Simulation summary

When Mn$_{3}$S$_{2}$Te [P6$_{3}$mc] is calculated with SevenNet-l3i5 (machine-learned potential) (remark: without LO-TO splitting), the highest optical phonon frequency at Γ is 285 cm^-1.
When CuTi$_{4}$Al$_{5}$ [P4/mmm] is calculated with DFT-HSE06 (remark: without LO-TO splitting), the highest optical phonon frequency at Γ is 312 cm^-1.
When Rh3NiAl6 [Amm2] is calculated with PET-OMat-S (machine-learned potential) (remark: without LO-TO splitting), the highest optical phonon frequency at Γ is 378 cm^-1.
We ran SevenNet-l3i5 (machine-learned potential) on Ga$_{3}$B$_{3}$As$_{4}$P$_{2}$ [P3m1] (remark: without LO-TO splitting) and found that its highest optical phonon frequency at Γ is 708 cm^-1.
We ran DFT-PBEsol on Au$_{3}$VS$_{3}$Te [R3m] (remark: without LO-TO splitting) and found that its highest optical phonon frequency at Γ is 380 cm^-1.
We ran MACE-MPA-0 (machine-learned potential) on InRu$_{2}$P [Cmcm] (remark: doubtful: it relaxed to a cell whose proportions differ from the given one's by over 8%; without LO-TO splitting) and found that its highest optical phonon frequency at Γ is 422 cm^-1.
We ran DFT-PBEsol on In$_{2}$AlAs$_{3}$ [P$\bar{3}$m1] (remark: without LO-TO splitting) and found that its highest optical phonon frequency at Γ is 225 cm^-1.
We ran EAM (force field) on FeCoPtPd [Pmmm] (remark: without LO-TO splitting) and found that its highest optical phonon frequency at Γ is 254 cm^-1.
We ran PET-MAD-S 1.6 (machine-learned potential) on AuCuSb [P2$_{1}$3] (remark: without LO-TO splitting) and found that its highest optical phonon frequency at Γ is 185 cm^-1.
When La$_{2}$Rh$_{3}$Al [R$\bar{3}$m] is calculated with DFT-HSE06 (remark: without LO-TO splitting), the highest optical phonon frequency at Γ is 324 cm^-1.
When Ca2MgSi2Se7 [P-421m] is calculated with SevenNet-l3i5 (machine-learned potential) (remark: without LO-TO splitting), the highest optical phonon frequency at Γ is 479 cm^-1.
We ran DFT-PBEsol on AuRhS$_{2}$ [P6$_{3}$/mmc] (remark: without LO-TO splitting) and found that its highest optical phonon frequency at Γ is 438 cm^-1.
When Y$_{3}$Ni$_{4}$Si$_{4}$ [Immm] is calculated with DFT-PBEsol (remark: without LO-TO splitting), the highest optical phonon frequency at Γ is 372 cm^-1.
When FePdS2 [P-6m2] is calculated with MACE-MPA-0 (machine-learned potential) (remark: without LO-TO splitting), the highest optical phonon frequency at Γ is 381 cm^-1.
We ran MACE-MPA-0 (machine-learned potential) on Cd$_{2}$SnCuO$_{4}$ [Imm2] (remark: without LO-TO splitting) and found that its highest optical phonon frequency at Γ is 478 cm^-1.
We ran DFT-PBEsol on Fe$_{2}$BC$_{3}$ [Fmm2] (remark: without LO-TO splitting) and found that its highest optical phonon frequency at Γ is 1253 cm^-1.
When PbCu$_{2}$GeO$_{4}$ [I222] is calculated with MACE-MPA-0 (machine-learned potential) (remark: without LO-TO splitting), the highest optical phonon frequency at Γ is 599 cm^-1.
We ran MACE-MPA-0 (machine-learned potential) on Ti$_{2}$SiMoC$_{4}$ [P3m1] (remark: without LO-TO splitting) and found that its highest optical phonon frequency at Γ is 561 cm^-1.
We ran PET-OMAD-S (machine-learned potential) on ScAuIn$_{5}$ [P4/mmm] (remark: without LO-TO splitting) and found that its highest optical phonon frequency at Γ is 167 cm^-1.
Experiment gives S (Fddd) a highest zone-centre phonon of 477 cm⁻¹ (the highest of the modes with A_g symmetry, below 20 K, by vibrational spectroscopy). We ran rVV10 on S (sulfur) [I4/mmm] (remark: without LO-TO splitting) and found that its highest optical phonon frequency at Γ is 699 cm^-1.
When HfTa2SiC4 [P3m1] is calculated with DFT-HSE06 (remark: without LO-TO splitting), the highest optical phonon frequency at Γ is 725 cm^-1.
When Nb$_{4}$AlC$_{2}$ [R$\bar{3}$m] is calculated with PET-MAD-S 1.6 (machine-learned potential) (remark: without LO-TO splitting), the highest optical phonon frequency at Γ is 618 cm^-1.
When PdO$_{2}$F [C222$_{1}$] is calculated with DFT-PBEsol (remark: without LO-TO splitting), the highest optical phonon frequency at Γ is 1061 cm^-1.
When Li$_{2}$SiTe$_{3}$ [Imm2] is calculated with DFT-PBEsol (remark: without LO-TO splitting), the highest optical phonon frequency at Γ is 394 cm^-1.